- orthorhombic Ti2CaO4 (#63), under uniaxial strain of -1.6% in the [010] direction: GFN1-xTB (tight binding) density of states within about 0.4 eV of the Fermi energy 0.711 states/eV per atom, elastic strain energy 1.682 meV per atom, uniaxial stress (+ tensile, − compressive) -5.409 GPa
- rhombohedral GaIn3PAs3 (#160), +3% uniaxial deformation along [11-20], cell otherwise fixed: PW91 elastic strain energy 6.722 meV per atom, uniaxial stress (+ tensile, − compressive) 2.500 GPa
- monoclinic SnZnO3 (#12), under uniaxial strain of +4.5% in the [001] direction: DFT-PBE distance from oxygen to the furthest atom in its first coordination sphere 2.231 Å, average transverse strain -1.322 %
- monoclinic Sn2In2CuAg3 (#6), +1.6% (100) biaxial strain: PET-OMat-S (machine-learned potential) elastic strain energy 1.082 meV per atom, mean biaxial stress (tension positive) 0.526 GPa
- HgAlO2 (R-3m), on the lattice of AgAlO2: optB88-vdW density of states within about 0.2 eV of the Fermi energy 0.262 states/eV per atom, mean Fermi speed 4.449 10⁵ m/s
- rhombohedral AlGaIn2S6 (#146): DFT-PBEsol lowest zone-center optical phonon frequency (negative if imaginary) 67.71 cm⁻¹
- orthorhombic PbSnO2 (#36): GW (G0W0 from PBE) calculated E_g 1.68 eV
- monoclinic FeAgRb4F8 (#12), under uniaxial strain of -1% in the [010] direction: DFT-PBEsol (remark: not the ground state; doubtful: the k-mesh, or the interpolation on it, may be too coarse) net magnetization 0.32 μB/atom
- CuAuO2 (R-3m): DFT-PBEsol density of states within about 0.2 eV of the Fermi energy 0.477 states/eV per atom, mean Fermi speed 3.349 10⁵ m/s
- rhombohedral NiLiSeTe (#160), at a pressure of 12 GPa: DFT-PBEsol volume 15.7 Å³/atom
- β-MoGe2: PW91 density of states within about 0.2 eV of the Fermi energy 0.227 states/eV per atom, mean Fermi speed 3.877 10⁵ m/s
- PbFCl-type ZrOS: DFT-PBEsol hole eff. mass (directional harmonic avg.) 0.456 m_0
- trigonal Nb3SrBa2O9 (#164), lattice fixed to that of Ba2SrTi3O9: DFT-PBE mean nearest-neighbour (NN) spacing 2.165 Å, average distance from the Nb site to its 6 nearest neighbors 2.002 Å
- trigonal GaScN2 (#164), lattice fixed to that of ScAlN2: DFT-PBE calculated smallest direct gap 0.909 eV
- Mo2SSe3, two-dimensional crystal, uniaxial strain of +1.6% parallel to the shortest primitive vector: DFT-PBEsol (remark: doubtful) electron affinity χ 3.80 eV
- HfTiMo2Si8 (Pm): PET-OMAD-S (machine-learned potential) formation energy from the elements -0.46 eV per atom
- trigonal GeSi3O8 (#149), 38% unlike-species pairs, P312 ordering: MACE-MPA-0 (machine-learned potential) energy difference ΔE with respect to the P3 ordered configuration -0.590 meV per atom
- monoclinic Pd2GeSi (#11): DFT-PBE volume 15.9 Å³/atom
- rhombohedral BiFeO3 (R3c), at 5 GPa: PET-OMat-S (machine-learned potential) volume 12.4 Å³/atom; vs experiment: BiFeO3 (R3c) at ambient pressure: volume = 12.40 Å³/atom (10 K, diffraction)
- hexagonal ZrN (#194): WC (remark: doubtful) mean Fermi speed 4.727 10⁵ m/s
- 24R-SiC, +2.4% (10-10) biaxial strain: DFT-PBE elastic strain energy 19.14 meV per atom, mean biaxial stress (tension positive) 11.77 GPa
- FeB-type HfSi, under uniaxial strain of +1% in the [100] direction: LAK density of states within about 0.2 eV of the Fermi energy 0.199 states/eV per atom
- tetragonal ZrHf3O8 (#115), -0.75% (100) biaxial strain: DFT-PBEsol volume 10.8 Å³/atom
- wurtzite InAs, -3% (0001) biaxial strain: revPBE volume 28.8 Å³/atom; vs experiment: unstrained InAs (F-43m): volume = 27.79 Å³/atom (diffraction)
- cubic FeLaBa2O6 (#225): DFT-PBE crystallographic density D_x 6.200 g/cc, mean nearest-neighbour (NN) spacing 2.154 Å, lattice constant a 8.461 Å, average distance from the Ba site to its 6 nearest neighbors 3.000 Å
- cubic CdLi2Ge (#225): DFT-r2SCAN (remark: without LO-TO splitting) highest phonon wavenumber at q = 0 (without LO–TO splitting) 329 cm⁻¹
- PbSrNb2O6 (P4/mmm), -1.2% biaxial strain in the (001) plane: DFT-PBE density of states within about 0.2 eV of the Fermi energy 0.314 states/eV per atom, elastic strain energy 4.420 meV per atom, mean biaxial stress (tension positive) -4.499 GPa
- ScNiP (F-43m): DFT-r2SCAN volume 15.1 Å³/atom
- trigonal Sc2GeSb2Te7 (#164): DFT-r2SCAN (remark: doubtful: it includes the strain energy of another functional's geometry) formation energy from the elements -0.62 eV per atom
- tetragonal Pb2F2ClBr (#99), +3% uniaxial deformation along [100], cell otherwise fixed: DFT-r2SCAN mean high-frequency relative permittivity 4.360, long-wavelength index of refraction (isotropic average) 2.088
- tetragonal perovskite TiBaO3, +2.4% (110) biaxial strain: DFT-PBE volume 13.8 Å³/atom; vs experiment: unstrained TiBaO3 (P4mm): volume = 12.85 Å³/atom (diffraction)
- rhombohedral Ni3MgO4 (#166), at a pressure of 6 GPa: DFT-PBEsol lattice constant a 5.802 Å, lattice parameter c 7.079 Å, crystallographic density D_x 6.382 g/cc, mean nearest-neighbour (NN) spacing 2.049 Å, d_min(Ni–first shell) 2.049 Å, distance from nickel to the furthest atom in its first coordination sphere 2.049 Å